First-principles data

* Cu3AgIn (Cm, No. 8), at 10 GPa: vdW-DF3-opt1 calculated energy band gap 0.00 eV
* BaSrCrTaO6 (F-43m, No. 216): WC (remark: not the ground state) magnetic moment 0.30 μB per atom
* 1T-hafnium(IV) selenide: rVV10 V/N 25.8 Å³/atom
* SnS (Cmc21), at 4 GPa: rev-vdW-DF2 V/N 22.3 Å³/atom; vs experimental value: SnS (Pnma) at ambient pressure: volume = 24.31 Å³/atom (diffraction)
* zinc molybdenum oxide (C2/c, No. 15): HISS calculated direct gap Eg,dir 5.293 eV, directional harmonic mean hole mass ⟨1/mh*⟩⁻¹ 1.863 mₑ; vs experimental value: ZnMoO4 (wolframite, P2/c): band gap = 3.22 eV
* BiSbTe5 (Cm, No. 8), -1% uniaxial strain along [010]: r2SCAN+D3(BJ) ΔE vs. the undeformed cell 0.567 meV/atom, longitudinal stress in uniaxial tension (+) or compression (−) -0.495 GPa
* Ba2SrTeS2 (Cm, No. 8): DFT-LDA (remark: doubtful) effective mass of electrons 0.42 mₑ
* SrLa2AlO (P4/mmm): GGA-PBEsol stiffness matrix element C33 106.0 GPa, stiffness matrix element C44 37.45 GPa, isotropically averaged Drude plasma energy 3.220 eV, free-carrier plasma energy in the ab plane 3.393 eV, c-axis Drude plasma frequency 2.843 eV, directionally averaged resistivity–mean free path product 22.21 10⁻¹⁶ Ω m²